Computed values

crystal & symmetry & case & method & result & experiment \\
\hline
AlBN2 & Cm & - & PBEsol & lattice constant a 11.41 angstrom; lattice parameter b 2.705 angstrom; unit cell dimension c 8.789 angstrom; volumetric mass density 2.988 g cm⁻³; mean nearest-neighbour distance 1.605 angstrom; β (conventional cell) 126.0 ° & - \\
rhombohedral BiFeO₃ & R3c & biaxially strained by +0.5% in the (0001) plane & PBE & largest atomic spin magnetic moment 3.706 μB; strain energy E_s 0.429 meV/atom; ⟨σ_∥⟩ (tension positive) 1.350 GPa & unstrained BiFeO3 (R3c): ordered moment 3.8 μB (for Fe, approximate) \\
LaRu₂P₂ & I4/mmm & biaxially strained by +1.2% in the (110) plane & CHGNet 0.3.0 (machine-learned potential) & strain energy E_s 1.806 meV/atom; ⟨σ_∥⟩ (tension positive) 1.089 GPa & - \\
NaCl-type SnSb & - & - & LAK & polycrystalline Poisson's ratio ν (Hill average) 0.245; polycrystalline P-wave velocity 3.548 km/s; polycrystalline transverse sound velocity 2.062 km/s; Debye temperature (elastic) 216.5 K & SnSb (rhombohedral, incommensurately modulated superlattice, R-3m): Debye temperature 208 K (calorimetric, specific heat) \\